The neutral Mo_i defect in hexagonal Ta2Nb2MoP5 (P-6m2) (30-atom cell) was studied in PBEsol, where its N(E) within ~0.4 eV of EF equals 0.419 states/eV per atom.
Ta4VRe6Si (Amm2) was studied in N12, where its N(E) within ~0.4 eV of EF equals 0.450 states/eV per atom and its mixing energy relative to V5Re6Si and Ta5Re6Si in the Cmmm structure equals 25.55 meV per atom.
A sheet of Zr3Ti2S10 (C2/m) (2 layers) was studied in HSE06+D3(BJ), where its theoretical Eg^dir equals 1.412 eV.
Within r2SCAN, orthorhombic Rb2PdF2Cl2 (Cmmm) is found to have a cell length a of 8.192 Å, a lattice parameter b of 10.63 Å and a unit cell dimension c of 3.957 Å.
Within r2SCAN, trigonal Mg3MnN3 (P3) is found to have a theoretical largest spacing between adjacent energy levels near the Fermi level of 0.892 eV and a theoretical gap between the highest occupied and lowest unoccupied levels of 0.892 eV.
The Ge_Sb defect (site 4 of 6) in a sheet of Sb2SSeTe (1 in 18) was studied in optB86b-vdW (remark: doubtful: the cells may differ in a second way, such as a distortion that only some of them made, so their differences needn't come from the stated change), where its theoretical largest spacing between adjacent energy levels near the Fermi level equals 0.657 eV.
triclinic NaBH3(010) (P-1) (12.7 Å film) was studied in HISS, where its theoretical energy gap equals 5.31 eV.
The (001) surface of RuRh2 (I4/mmm) (17.0 Å film) was studied in HISS, where its workfunction equals 4.75 eV.
As measured, undoped CuAlS2 (chalcopyrite, I-42d) has a band gap of 3.5 eV. Within r2SCAN, As substituting for Cu in chalcopyrite CuAlS2 (I-42d) (1 in 10) is found to have a theoretical largest spacing between adjacent energy levels near the Fermi level of 1.271 eV and a theoretical gap between the highest occupied and lowest unoccupied levels of 1.271 eV.
The (11-20) surface of CaCu2As2 (P-3m1) (8.0 Å film) was studied in LDA, where its workfunction equals 4.32 eV.
Within N12, Ni6AgCu (P-1) is found to have a N(E) within ~0.4 eV of EF of 1.388 states/eV per atom, a spin polarization P close to the Fermi level of -47.10 % and a maximum spin magnetic moment on a single atom of 0.463 μB.
Within r2SCAN, the Y_Sc defect in tetragonal ScMnGe (I4/mmm) (1 in 10) is found to have a cell length a of 3.928 Å, a unit cell dimension c of 14.15 Å, a mean dopant–neighbour distance over the 9 closest atoms of 3.026 Å and a relative change in volume per atom of 1.688 %.
Within PBEsol, Mn substituting for Pd (site 2 of 3) in Pd3Au2Cu3 (Pmmm) (1 in 12) is found to have a substitutional energy of 0.32 eV.
Within HSE06, MoSi2-type OsAl2(001) (8.3 Å film) (remark: doubtful) is found to have a workfunction of 2.88 eV.
Experiment gives BaF2 (Fm-3m) a volume of 19.86 Å³/atom (diffraction). cubic BaF2 (Fm-3m) was studied in PET-MAD-S 1.6 (machine-learned potential), where its mean atomic volume equals 19.8 Å3/atom.
WB4 (P63/mmc) was studied in LDA, where its N(E) within ~0.4 eV of EF equals 0.105 states/eV per atom.
Within r²SCAN+SOC, the Sn_Si defect in B20 NiSi (P2_13) (1 in 16) is found to have a N(E) within ~0.4 eV of EF of 0.340 states/eV per atom.
Ga substituting for Sn in AuCu4Sn (F-43m) (1 in 4) was studied in r²SCAN+SOC (remark: doubtful), where its substitutional energy equals -0.06 eV.
A neutral B vacancy (4-fold site) in K3B6O10Cl (R3m) (60-atom cell) was studied in r²SCAN+rVV10, where its theoretical largest spacing between adjacent energy levels near the Fermi level equals 4.569 eV and its theoretical gap between the highest occupied and lowest unoccupied levels equals 0.720 eV.
Within PBEsol, the (001) surface of ScWN3 (P21/m) (7.5 Å film) is found to have an ionization potential of 5.44 eV.
Within PBEsol+SOC, the Co_Fe defect (site 2 of 2) in tetragonal UFe8Al4 (I4/mmm) (12.5% Co) (remark: doubtful: differences from other cells or methods may come from unequal k-meshes, smearings or other settings) is found to have a net spin magnetic moment per cell of 10.27 μB.
CdHg3S2TeSe (Amm2) was studied in Stillinger-Weber (force field), where its mean atomic volume equals 27.8 Å3/atom.
The neutral Te_Ge defect in monoclinic Ag2GeTe3 (Cm) (30-atom cell) was studied in HSE06, where its N(E) within ~0.4 eV of EF equals 0.075 states/eV per atom.
The (100) surface of Nb6WRh (I4/mmm) (11.4 Å film) was studied in HSE06, where its N(E) within ~0.2 eV of EF equals 0.790 states/eV per atom.